| crystal | symmetry | experimental value | theory | remark | ΔE_f [eV per atom] |
|---|---|---|---|---|---|
| rhombohedral barium zirconium oxide (BaZrO3) | R-3c | BaZrO3 (Pm-3m): formation enthalpy -1780 kJ/mol (298 K, Barin's thermochemical tables) | LAK | doubtful: it includes the strain energy of another functional's geometry | -3.7 |
| cubic VPd3 intermetallic | Pm-3m | - | r2SCAN | not the ground state | -0.3 |
| trigonal Ga6P3As2Sb | P3m1 | - | PET-MAD-S 1.6 (machine-learned potential) | - | -0.4 |
| tetragonal ZrRh2Cu intermetallic | P4/mmm | - | r2SCAN | - | -0.7 |
| SnGe3Si | Imm2 | - | r2SCAN | - | 0.1 |
| Zr4CN3 | Pmmm | - | AM05 | - | -1.8 |
| tetragonal SrMg2ZnGa intermetallic | I4mm | - | PET-OMAD-S (machine-learned potential) | - | -0.3 |
| half-Heusler BiPdSc | - | - | RPA@r²SCAN | - | -0.9 |
| rhombohedral cesium niobium bromide (CsNbBr6) | R-3m | - | PBEsol | - | -1.3 |
| InVO4 | I41/amd | - | r2SCAN | - | -2.2 |
| BaZrN2 | I-42d | - | PBEsol | - | -1.3 |
| MgRhSi | P-62m | - | PET-MAD-S 1.6 (machine-learned potential) | - | -0.6 |
| monoclinic Al4BAs3Sb2 | Cm | - | PBEsol | - | -0.1 |
| monoclinic ordered Hf0.5Ti0.5NiSi4 | P2/m | - | r²SCAN+rVV10 | - | -0.4 |
| trigonal rubidium titanium chloride (Rb2TiCl6) | P-3m1 | Rb2TiCl6 (Fm-3m): formation enthalpy -1778 kJ/mol (powder, 298.15 K, National Bureau of Standards evaluation of solution calorimetry and decomposition pressures) | LDA | - | -2.1 |
| tetragonal InSbO4 | I41/amd | - | PBEsol | - | -1.3 |